PBEsol gives Sn2Al4NiY (R-3m) a calculated band-gap energy of 0.00 eV.

PBEsol predicts that ordered Ba0.75Sr0.25CuO2 (Cm) ((010) biaxial strain, ε = +2%) has a calculated band-gap energy of 0.00 eV.

LDA predicts that SnHfFeLiO6 (R3) (remark: not the ground state) has a calculated band-gap energy of 0.57 eV.

r2SCAN predicts that Ag5LaTe4 (C2/m) has a calculated band-gap energy of 0.34 eV.

vdW-DF2 gives AlNiPdTi (P-6m2) ((10-10) biaxial strain, ε = -2%) a calculated band-gap energy of 0.00 eV.

HSE06 gives K2HfCu2S4 (C2/m) a calculated band-gap energy of 1.09 eV.

HSEsol gives HgTe (mercury telluride) (P63/mmc) a calculated band-gap energy of 0.00 eV. Measurements on HgTe (F-43m) find a band gap of 0 eV (a semimetal, at an unstated temperature).

HISS gives Bi2Cu4AuNi5 (Cm) a calculated band-gap energy of 0.00 eV.